Q: What does SCAN give for goslarite (ZnSO₄·7H₂O)?
A: The E_form is -1.19 eV atom⁻¹.
Experiment gives it a formation enthalpy of -3078.5 kJ/mol for ZnSO4(H2O)7 (goslarite, 298 K).

Q: What does HSE06+D3 give for MnP-type IrSi in Pnma?
A: The E_form is -0.92 eV atom⁻¹.
Experiment gives it a formation enthalpy of -129 kJ/mol.

Q: What does PBE+D3 give for Ba₂TiGe₂O₈ in Cmm2?
A: The E_form is -2.52 eV atom⁻¹.

Task: estimate the BEEF-vdW result for BiMnO3 in C2/c.
Answer: E_form -1.47 eV atom⁻¹

Task: estimate the GGA-PBEsol result for β-Ga₂O₃ in C2/m.
Answer: E_form -1.92 eV atom⁻¹
Experiment gives it a formation enthalpy of -1080 kJ/mol (298 K).

Q: What does AM05 give for EuAuSb in P63/mmc?
A: The E_form is -0.86 eV atom⁻¹.

Task: estimate the revPBE+D3 result for rhombohedral Bi₂Se₃ in R3̄m.
Answer: E_form -0.41 eV atom⁻¹
Experimentally, Bi2Se3 (R-3m) has a formation enthalpy of -145.5 kJ/mol, or -0.3016 eV/atom (298.15 K, selected average of experimental determinations).

Task: estimate the GGA-PBEsol result for hashemite (BaCrO₄).
Answer: E_form -2.48 eV atom⁻¹
Measurements on it find a formation enthalpy of -1428 kJ/mol (298 K).